Calculated properties

Calculations on $\mathrm{Pt_{Co}}$ (next to 12 Co) in FeCo$_3$ (P4/mmm, No. 123) (1/24 substitution) with DFT (r2SCAN) yield a cell length a of 2.485 angstrom, a c-axis lattice parameter of 7.311 angstrom, an average nearest-neighbor distance at the 12-coordinate dopant site of 2.532 angstrom and a volume change per atom of 1.758 %. Calculations on 1T-SnSe2 (P-3m1) with PBE+D3(BJ) yield a cell length a of 3.842 angstrom, a c-axis lattice parameter of 6.008 angstrom, a ρ of 5.982 g/cm3, an average nearest-neighbor distance of 2.731 angstrom and a mean interlayer spacing ⟨d⟩ of 6.008 angstrom. When it is measured, a = 3.811, c = 6.141 Å (diffraction) and the density is 6.01 g/cm³ (trigonal). Calculations on GaB$_2$P$_3$ (P3m1, No. 156) with DFT (PBEsol) yield a cell length a of 3.391 angstrom and a c-axis lattice parameter of 8.513 angstrom. Calculations on NiAs-type ZrTe (P63/mmc) with DFT (PBE) yield a cell length a of 3.737 angstrom, a c-axis lattice parameter of 7.915 angstrom, a ρ of 7.593 g/cm3, an average nearest-neighbor distance of 2.927 angstrom and a minimum interatomic distance of 2.927 angstrom. When it is measured, a = 3.95 Å (NiAs type). Calculations on L12 AlFe$_3$ (Pm-3m, No. 221) with DFT (PBEsol) yield a cell length a of 3.599 angstrom, a ρ of 6.929 g/cm3, an average nearest-neighbor distance of 2.545 angstrom and a minimum interatomic distance of 2.545 angstrom. Measurements on AlFe3 (DO3, Fm-3m) find a density of 6.72 g/cm³ (listed for Cr-containing AlFe3 (about 5% Cr, minor Mo, Nb, Zr, B)). With DFT (PBEsol), we obtain for Pt$_2$Al$_3$ (P-3m1, No. 164) (-0.8% biaxial strain in the (0001) plane) a cell length a of 4.174 angstrom and a c-axis lattice parameter of 5.209 angstrom. As measured, unstrained Pt2Al3 (Ni2Al3 type, P-3m1) has a = 4.207, c = 5.173 Å (powder XRD with LaB6 standard). With PBE+D3(BJ), we obtain for Hf$_5$S$_2$Se$_8$ (P3m1, No. 156) a cell length a of 3.700 angstrom and a c-axis lattice parameter of 30.09 angstrom. With DFT (PBEsol), we obtain for $\mathrm{Cl_{S}}$ (5-fold site) in Sr$_2$SnS$_4$ (Ama2, No. 40) (12.5% Cl-doped) a cell length a of 9.970 angstrom, a b of 10.22 angstrom, a c-axis lattice parameter of 7.431 angstrom, a mean distance between the dopant and the closest atom of 2.928 angstrom and a volume change per atom of 2.692 %.